DFT results

BaPb₃S₄ (space group Pm-3m, cubic) | HSE06 | calculated band gap 1.08 eV
CeNi₄Ga (space group Cmmm, orthorhombic) | PBEsol | formation energy -0.47 eV/atom
UCo₃B₂ (space group P6/mmm, hexagonal) | r²SCAN | volume 10.7 Å³/atom [observed: volume 10.89 Å³/atom (diffraction)]
CaZnAl3 (space group I4mm) | isotropic Eliashberg theory in PBEsol | superconducting temperature by isotropic Eliashberg theory 0.0 K
K3PdF5 (space group Pnma) | r²SCAN+rVV10 | formation energy -2.52 eV/atom
Na₂PtH₄ (space group I4/mmm, tetragonal) | a thermal average over PBEsol's bands (fitted to HSE06's, with spin-orbit coupling) | holes' conductivity mass on HSE06's bands 3.101 mₑ
Ba₂BiSbAs (space group Imm2, orthorhombic) | r²SCAN+rVV10 | volume 34.0 Å³/atom
GeF₂ (space group P2₁2₁2₁, orthorhombic) | DD-r²SCANH with spin-orbit coupling | excess of the least direct gap over the band gap by DD-r2SCANH 0.43 eV
Na₆CdTe₄ (space group P6₃mc, hexagonal) | r²SCAN, of the electrons alone, at long wavelengths | birefringence 0.050 | refractive index 2.147
CsMg2BiTe (space group I4mm) | r²SCAN+rVV10 | density 4.87 g/cm³ | energy above competing phases -21 meV/atom | cohesive energy 2.76 eV/atom
RhTe₃ (space group C2/m, monoclinic) | r²SCAN+D4 | resistivity times mean free path, along the worst axis 99.6 10⁻¹⁶ Ω m² | ratio of the highest to the middle plasma frequency 1.1
Ag2AsOF5 (space group Imm2) | HSE06 | calculated least direct gap 3.26 eV
Y₄Ru₂Te₃ (space group C2/m, monoclinic) | r²SCAN | volume 26.8 Å³/atom
Li₂CuB (space group P-3m1, trigonal) | PBE | volume 12.8 Å³/atom
HfSe2 (space group R3m), no spin | r²SCAN+rVV10 | density 7.41 g/cm³ | cohesive energy 5.38 eV/atom [observed: HfSe2 (P-3m1): density 7.46 g/cm³]
ZnBN (space group R-3m, rhombohedral) | r²SCAN+rVV10 | formation energy -0.88 eV/atom
tetragonal GeS2 (space group I-42d) | r²SCAN+rVV10 | calculated least direct gap 3.10 eV
C15 HfFe2 (space group Fd-3m) | r²SCAN | magnetic moment 1.23 μB/atom [observed: net moment 1.12 μB/atom (at 4.2 K)]
ThOF (space group F-43m, cubic) | r²SCAN+rVV10 (remark: the magnetic order is undecided) | largest atomic moment 0.16 μB | magnetisation 0.17 T | size of the spin polarisation at Fermi level 54 %
ScNiAl₄ (space group Cmcm, orthorhombic) | r²SCAN | density 3.66 g/cm³ | energy above competing phases 32 meV/atom | cohesive energy 4.37 eV/atom | states at Fermi level 0.32 per eV per atom
RhVO₄ (space group I4₁md, tetragonal) | HSE06 | calculated band gap 1.31 eV
WSi (space group P2₁3, cubic) | r²SCAN | volume 14.3 Å³/atom
Sc2Ti3CN4 (space group R-3m) | r²SCAN | density 4.88 g/cm³ | energy above competing phases 1 meV/atom | cohesive energy 6.75 eV/atom | states at Fermi level 0.25 per eV per atom
NiMnSc₂O₆ (space group R3, rhombohedral) | r²SCAN+U | density 4.74 g/cm³ | energy above competing phases 42 meV/atom